{"compound": "Ti5AlC2", "space_group": "P-6m2, #187", "method": "r2SCAN", "volume per atom [Å3/atom]": 14.0}
{"compound": "Li3ReO4", "space_group": "I-42m, #121", "method": "LDA", "volume per atom [Å3/atom]": 10.4}
{"compound": "Si4C3Ge", "space_group": "I-42m, #121", "system": "-0.5% uniaxial strain along [110]", "method": "HSE06", "volume per atom [Å3/atom]": 12.4}
{"compound": "CuAlSe2", "space_group": "P42/m, #84", "system": "+2.25% biaxial strain in the (001) plane", "method": "r2SCAN+rVV10", "volume per atom [Å3/atom]": 26.0, "observed": "unstrained CuAlSe2 (I-42d): volume 21.54 Å³/atom (diffraction)"}